Task: estimate the PBEsol result for the (1 0 0) surface plane of Co2Cu5 [No. 12] (t_film = 12.3 Å).
Answer: work function φ 4.8 eV

Task: estimate the DD-RSH-CAM result for CuI2O6 [No. 11].
Answer: theoretical electronic gap between occupied and empty levels 5.340 eV and largest on-site spin moment 0.889 μB

Q: What does rSCAN give for the (11-20) surface plane of B2PSb [No. 160] (t_film = 5.2 Å) (remark: doubtful: it includes the strain energy of another functional's geometry)?
A: The E_surf is 1.3 J m-2.

Q: What does HSE06 give for Ba2MgH6 [No. 164]?
A: The onset of the high-absorption region (α ≥ 10/μm) is 4.641 eV, the R at 589 nm is 12.53 %, the real part of the complex refractive index at 589 nm is 2.096, the extinction coefficient at 589 nm is 0.000, the real part of the complex refractive index at 193 nm is 2.213 and the extinction coefficient at 193 nm is 1.463.

Task: estimate the PET-MAD-S 1.6 (machine-learned potential) result for Ta4Nb2VC7 [No. 160].
Answer: bulk modulus B_0 245 GPa

Q: What does MS1 give for a neutral vacancy on the Al sublattice (V_Al) (site 2 of 10) in AgAl5 [No. 156] (48-site supercell, μ_Al at the Al-rich limit) (remark: doubtful: it includes the strain energy of another functional's geometry)?
A: The defect formation energy is 0.4 eV.

Q: What does r²SCAN+D4 give for Mg2CuGa8 [No. 65]?
A: The density of electronic states g(E) within roughly 0.4 eV on either side of the Fermi level is 0.336 states/eV per atom.

Q: What does HSE06+D3(BJ) give for Sn3Pt2S10 [No. 12]?
A: The theoretical band gap is 2.1 eV.

Task: estimate the r²SCAN+rVV10 result for a neutral O interstitial in BaNiSe2O8 [R-3] (36-atom cell).
Answer: theoretical widest DOS gap near the Fermi level E_F 2.444 eV and theoretical electronic gap between occupied and empty levels 2.444 eV

Q: What does optB88-vdW give for the (1 1 0) surface plane of MoGaO4 [No. 109] (t_film = 6.9 Å)?
A: The density of electronic states g(E) within roughly 0.2 eV on either side of the Fermi level is 0.275 states/eV per atom, the spin polarization P close to the Fermi level is -6.28 % and the largest on-site spin moment is 0.948 μB.

Q: What does HSE12 give for a Co substitutional on Rh (Co_Rh) in ScRh2NiB [No. 123] (1 out of 12)?
A: The density of electronic states g(E) within roughly 0.4 eV on either side of the Fermi level is 0.052 states/eV per atom.

Q: What does r²SCAN give for a Hf substitutional on Sn (Hf_Sn) in Sr2SnO4 (strontium orthostannate) [No. 64] (1 out of 4)?
A: The substitution energy is -5.7 eV.

As measured, bulk Sr3NBi (Pm-3m) has a band gap of 0.89 eV (powder, diffuse reflectance).
Q: What does HISS+SOC give for the (11-20) surface plane of Sr3NBi [No. 194] (t_film = 10.9 Å) (remark: doubtful: the gap is so narrow that the bands may be crossed or inverted)?
A: The theoretical band gap is 0.1 eV.

Q: What does HSE06 give for a neutral Y vacancy (5-fold site) in Y8GeSe3S3 [R-3m] (30-atom cell, from the pure elements) (remark: doubtful: it includes the strain energy of another functional's geometry)?
A: The defect formation energy is 2.3 eV.

Task: estimate the PBEsol result for SrCaIr3Rh [No. 160].
Answer: density of electronic states g(E) within roughly 0.4 eV on either side of the Fermi level 0.985 states/eV per atom and formation energy referenced to the R-3m phases of Sr2Ir3Rh and Ca2Ir3Rh 10.63 meV per atom

Task: estimate the PBEsol result for the (1 1 0) surface plane of MgGa2 [No. 139] (t_film = 6.4 Å) (remark: doubtful).
Answer: work function φ 4.0 eV

Task: estimate the vdW-DF2 result for a (11-20)-oriented film of SrIrNiZn (≈8 Å thick, Ir → Pt substitution at the outermost Ir sites).
Answer: density of electronic states g(E) within roughly 0.2 eV on either side of the Fermi level 0.675 states/eV per atom

Q: What does MACE-MPA-0 (machine-learned potential) give for the (1 1 0) surface plane of orthorhombic platinum silicide [No. 62] (t_film = 7.6 Å)?
A: The E_surf is 1.4 J m-2.

Task: estimate the r²SCAN result for Ag2AlGaCl2Br6 [P1].
Answer: mean atomic volume 32 Å^3/atom

Task: estimate the HSE06 result for Cd2ZnTe3 [No. 6].
Answer: theoretical widest DOS gap near the Fermi level E_F 1.631 eV and theoretical electronic gap between occupied and empty levels 1.631 eV

Q: What does PBEsol give for CrPd3Au [No. 15] (remark: not the ground state)?
A: The frequency of the lowest Γ-point optical mode (negative values denote imaginary frequencies) is 56.16 cm-1.

Task: estimate the r²SCAN result for Si substituting for Ga (7-fold site) in Ba4Ga2O [P21/m] (1 in 8).
Answer: density of electronic states g(E) within roughly 0.4 eV on either side of the Fermi level 0.681 states/eV per atom

Q: What does PBEsol give for the (1 0 0) surface plane of InRhO3 perovskite (t_film = 5.4 Å)?
A: The E_surf is 1.5 J m-2.

Q: What does HISS give for the (1 1 0) surface plane of ScTa4Fe5 [No. 123] (t_film = 8.6 Å) (remark: doubtful)?
A: The work function φ is 4.4 eV.